DFT results

At the LDA level, Al3Ga3As2Sb4 (space group C222) shows an energy of mixing from Ga3AsSb2 and Al3AsSb2 in the I-4m2 structure of 3.681 meV/atom and a hole mass (harmonic mean over directions) of 0.117 m_e.

At the PBEsol level, the AsIn$_3$PSb (010) surface (space group Imm2) (8.9 Å thick film) shows an electron affinity of 4.13 eV.

At the PBE level, the beta-N$_4$Sn$_3$ (0001) surface (space group P6$_3$/m) (5.2 Å thick film) shows a work function of 5.69 eV.

According to LDA, the Cd$_2$SeTe$_2$Zn (010) surface (space group Imm2) (4.4 Å thick film) has an ionization energy of 5.45 eV.

At the WC level, a $\mathrm{N_{O}}$ center in cubic perovskite O$_3$SrZr (dopant: N, 16.7%) shows a net spin moment of the cell of 1 μB and a largest spin moment on one atom of 0.549 μB.

At the AM05 level, a neutral $\mathrm{B_{i}}$ center in AlB2-type B$_2$Nb (niobium-rich, 24 atoms/cell) (remark: doubtful: it includes the strain energy of another functional's geometry) shows a defect formation energy of 6.87 eV.

At the SevenNet-0+D3(BJ) (machine-learned potential) level, LaYGeI2 (space group R3m) shows an energy of formation of -1.48 eV/atom.

At the AM05 level, a thin film exposing the (001) face of Al$_2$Cu$_2$Pt (~13 Å thick ({110} of the parent tetragonal lattice), outermost Cu replaced by Co) shows a density of states within about 0.2 eV of the Fermi level of 0.662 states/eV per atom, a spin polarisation near the Fermi level of -48.86 % and a largest spin moment on one atom of 0.772 μB.

According to PBE, Mg3P2O8 (space group R-3m) has a mean electron mass of 0.40 m_e.

According to r2SCAN, the Mo$_2$W (0001) surface (space group P$\bar{3}$m1) (5.4 Å thick film) has a surface energy of 3.37 J/m2.

At the LDA level, a neutral Si vacancy in MoSiC2 (space group P63mc) (32-atom cell) shows a density of states within about 0.4 eV of the Fermi level of 0.390 states/eV per atom.

At the PBE level, a sheet of As4SeS5 shows an electron affinity of 3.76 eV.

At the optB88-vdW level, the BGaSb$_2$ (11$\bar{2}$0) surface (space group P3m1) (6.0 Å thick film) shows a work function of 4.27 eV.

At the PBE level, a neutral $\mathrm{V_{In}}$ center (site 3 of 4) in As$_5$GaIn$_4$ (space group Cm) (30-atom supercell) shows a net spin moment of the cell of 1.061 μB and a largest spin moment on one atom of 0.119 μB.

According to AM05, the O$_4$TiV (010) surface (space group Cmmm) (6.5 Å thick film) has a density of states within about 0.2 eV of the Fermi level of 0.313 states/eV per atom, a spin polarisation near the Fermi level of 98.44 % and a largest spin moment on one atom of 0.951 μB.

At the PBE level, a $\mathrm{Fe_{Al}}$ center (next to 8 Ni and 4 Pt) in Al$_2$Ni$_3$Pt$_3$ (space group Pmmm) (biaxial ε$_∥$ = +2.4% on (001), 12.5% Fe) shows a lattice constant a of 3.729 Å, a lattice constant b of 3.930 Å, a lattice constant c of 7.374 Å, a mean distance from the doped site to its 12 nearest neighbours of 2.620 Å and a change in volume per atom of -0.042 %.

At the r2SCAN level, the N$_2$OTi$_2$ (010) surface (space group Cc) (7.7 Å thick film) shows a surface energy of 1.39 J/m2.

At the PBE level, the orthorhombic GeMgN$_2$ (010) surface (space group Pna2$_1$) (10.0 Å thick film) shows a calculated band gap of 2.06 eV. Measurements on GeMgN2 (Pna21) find a band gap of 4.28 eV (film, optical transmittance).

According to HSE06@PBE, a sheet of SnGeS2Se2 (space group Pm) (2 layers) (remark: doubtful) has an ionization energy of 6.61 eV.

At the PBE+D3 level, the wurtzite AlP (10$\bar{1}$0) surface (13.3 Å thick film) shows an ionization energy of 5.67 eV.

According to PBE, the PtSiZr (001) surface (space group Pnma) (3.8 Å thick film) has a calculated band gap of 0.00 eV.

At the PBE+D3(BJ) level, an ultrathin sheet of MoReS$_4$ (space group Pmma) (1 monolayer) shows a mean distance to the nearest neighbour of 2.389 Å, a height between the outermost atoms of 3.310 Å, a lattice constant a of 3.097 Å and a lattice constant b of 5.488 Å.

At the SevenNet-0 (machine-learned potential) level, Na$_2$NbO$_6$Ta (space group R3) shows an elastic constant C44 of 40.50 GPa, a highest zone-centre vibration of the computed cell of 899.4 cm⁻¹, a Poisson's ratio (Hill average) of 0.299, a longitudinal speed of sound in a polycrystal of 5.679 km/s, a transverse speed of sound in a polycrystal of 3.038 km/s and an elastic Debye temperature of 436.6 K.

At the r2SCAN level, a $\mathrm{Sb_{Mg}}$ center in MgTe$_3$Zn$_2$ (space group P3m1) (substitution level 1/4) (remark: doubtful: the moment doesn't fit the electron count, so bands are partly filled on this k-mesh) shows a net spin moment of the cell of 0.777 μB and a largest spin moment on one atom of 0.227 μB.

According to HSE06@PBE, the tetragonal HfO$_2$ (100) surface (14.1 Å thick film) has an electron affinity of 1.46 eV. In the lab, HfO2 (phase not stated) shows an electron affinity of 2.5 eV.

At the RPBE level, the scheelite-type HfO$_4$Si (001) surface (7.9 Å thick film) shows an electron affinity of 2.63 eV.

At the PBEsol level, the HInO$_2$ (100) surface (space group Pmn2$_1$) (4.9 Å thick film) shows a surface energy of 1.38 J/m2.

At the PET-MAD-S 1.6 (machine-learned potential) level, LiRhAl2 (space group Fm-3m) shows an energy of formation of -0.74 eV/atom.

At the PBE level, the AlInNSb (11$\bar{2}$0) surface (space group P3m1) (5.9 Å thick film) shows a mean distance to the nearest neighbour of 2.115 Å, a distance between the film's outermost nuclei of 5.010 Å and a shortest distance between two atoms of 1.804 Å.

At the LDA level, the C$_2$TaV (10$\bar{1}$0) surface (space group R$\bar{3}$m) (4.4 Å thick film) shows a density of states within about 0.2 eV of the Fermi level of 0.742 states/eV per atom.

At the PBE level, InGaAsP (space group Pmc21) shows a density of 4.827 g/cm³, a mean distance to the nearest neighbour of 2.461 Å, a lattice constant a of 4.128 Å, a lattice constant b of 7.154 Å, a lattice constant c of 6.767 Å and a mean distance from P to its 4 nearest neighbours of 2.482 Å.

At the PBE0@PBE level, Cd$_2$Hg$_2$MgTe$_6$Zn (space group C2) shows a calculated band gap of 1.74 eV.